Calculated properties

## SrCu3Ge2 in P6_3/mmc
r2SCAN+rVV10 results
density of states within about 0.4 eV of the Fermi energy: 0.379 states/eV per atom

## YSc2InN in P4/mmm, neutral In monovacancy, supercell of 30 atoms
DFT (r2SCAN) results
density of states within about 0.4 eV of the Fermi energy: 0.633 states/eV per atom

## CaNi2O5 in Pmmn, (100) facet, film thickness 5.4 Å
r2SCAN+rVV10 results
net spin moment: 0.25 μ_B/atom

## YScIn2N4 in Cmmm, neutral interstitial O, 32-atom cell, μi = μi(pure element)
DFT (LDA) results
remark: doubtful: it includes the strain energy of another functional's geometry
formation enthalpy: -0.65 eV

## Ba4NiSbO8 in P2/m, Sr substitutional on Ba (site 2 of 2), on 1 of 8 sublattice sites
DFT (r2SCAN) results
total spin moment per cell: 2 μB
maximum local spin moment: 1.002 μB

## Sc2Rh6B in Fm-3m, neutral interstitial B, 36-atom cell, μi = μi(pure element)
PET-OMAD-S (machine-learned potential) results
formation enthalpy: 0.32 eV

## Rb2BaO2 in C2/m
HISS results
calculated widest gap in the density of states around EF: 1.182 eV
calculated E_LUMO − E_HOMO: 1.182 eV

## TaIrCo in P6_3/mmc, Nb substitutional on Ta, 25% Nb substitution
DFT (r2SCAN) results
density of states within about 0.4 eV of the Fermi energy: 0.659 states/eV per atom

## Fe3Co5 in P3m1, (11-20) facet, film thickness 3.7 Å
MEAM (force field) results
surface formation energy: 2.25 J m-2

## Sr2CrTaO6 in I4/m, neutral O monovacancy (6-fold site), supercell of 30 atoms
hybrid DFT (HSE06) results
remark: not the ground state
calculated widest gap in the density of states around EF: 1.121 eV
calculated E_LUMO − E_HOMO: 1.121 eV
total spin moment per cell: 9 μB
maximum local spin moment: 2.900 μB

## Sc5GeSe5 in P-1, neutral Ge antisite on the Sc site (site 3 of 3), supercell of 33 atoms
HSEsol results
density of states within about 0.4 eV of the Fermi energy: 0.169 states/eV per atom

## β-TeO3, Zr substitutional on Te, on 1 of 8 sublattice sites
DFT (r2SCAN) results
substitution energy E_sub: -3.92 eV

## AlGa in R-3m, neutral interstitial H, -1.5% biaxial strain in the (0001) plane (cubic {111}), 32-atom supercell
DFT (LDA) results
density of states within about 0.4 eV of the Fermi energy: 0.387 states/eV per atom

## FeP4 in C222_1, (010) facet, film thickness 10.1 Å
DFT (r2SCAN) results
surface formation energy: 1.87 J m-2

## Hf2ZrTi2S10 in P-3m1, neutral Ti vacancy, 45-atom cell, from the pure elements
r2SCAN+D3(BJ) results
formation enthalpy: 5.95 eV

## HfTi3C2N2 in R-3m, neutral Hf antisite on the Ti site (next to 3 C and 3 N), supercell of 32 atoms
PBEsol+DMFT results
largest screened d-shell local moment in the paramagnetic phase: 0.129 μB
instantaneous d-shell moment (maximum over sites): 1.472 μB

## In3Al2PSb4 in R3m, (11-20) facet, film thickness 6.6 Å
HSE12s results
calculated direct band gap: 0.850 eV

## rutile-type RuO2, (110) facet, film thickness 15.8 Å
WC results
calculated band gap: 0.00 eV
experimental value: bulk RuO2 (P42/mnm): band gap = 0 eV (a metal, no gap)

## MgInSnBi, (110) slab, slab thickness of about 7 Å, indexed in the ordered cell, In atoms nearest the surface replaced with Cd
DFT (r2SCAN) results
electron work function: 4.14 eV

## Mg2SiO4 in Fd-3m, As substitutional on Si, on 1 of 8 sublattice sites
r2SCAN+rVV10 results
total spin moment per cell: 1 μB
maximum local spin moment: 0.177 μB

## Hf4NbS10 in C2/m, nanosheet, thickness 1 layer
PET-OMAD-S (machine-learned potential) results
remark: doubtful: it includes the strain energy of another functional's geometry
E_f: -1.46 eV atom⁻¹

## SnTeS4 in Pmn2_1, nanosheet, N = 4 layers
HISS results
VBM depth below vacuum: 6.47 eV

## InAsO4 in Cmcm, Pb substituting for In, 1 in 8
DFT (r2SCAN) results
substitution energy E_sub: 2.69 eV

## Ti2Cr2AlGa11 in Fmm2
MACE-MPA-0 (machine-learned potential) results
transverse acoustic velocity vT in polycrystalline form: 2.859 km s⁻¹
ΘD (elastic): 380.7 K

## rocksalt SnSe, B substitutional on Sn, on 1 of 16 sublattice sites
DFT (r2SCAN) results
remark: doubtful
substitution energy E_sub: 1.87 eV

## BaSrAu4 in P6/mmm, (11-20) facet, film thickness 4.8 Å
hybrid DFT (HSE06) results
density of states within about 0.2 eV of the Fermi energy: 0.231 states/eV per atom

## SbAsTe3 in Pnma, I substitutional on Te (next to 1 As and 2 Sb), on 1 of 24 sublattice sites
r2SCAN+D3(BJ) results
cell length a: 10.23 Å
lattice constant b: 4.196 Å
c-axis length: 14.76 Å
average distance from the dopant site to its 3 nearest neighbors: 3.162 Å
relative variation of the volume per atom: 0.696 %

## Mg2Rh6C in Fm-3m, (111) facet, film thickness 4.5 Å
vdW-DF2 results
electron work function: 5.04 eV

## GeP in R-3m, nanosheet, N = 4 layers
optB86b-vdW results
remark: doubtful: the gap is so narrow that the bands may be crossed or inverted
calculated band gap: 0.02 eV
experimental value: bulk GeP (C2/m): band gap = 0.9 eV

## RuAl3 in P42/mnm, Si substituting for Al (9-fold site), 1 in 24
MS2 results
remark: doubtful: it includes the strain energy of another functional's geometry
substitution energy E_sub: 0.58 eV

## HfTi7C2N2 in Pmm2, F substitutional on N (next to 2 Hf and 4 Ti), on 1 of 6 sublattice sites
DFT (r2SCAN) results
density of states within about 0.4 eV of the Fermi energy: 0.529 states/eV per atom

## HfTe2 in P63mc, neutral Hf interstitial, 24-atom cell
rVV10 results
density of states within about 0.4 eV of the Fermi energy: 0.470 states/eV per atom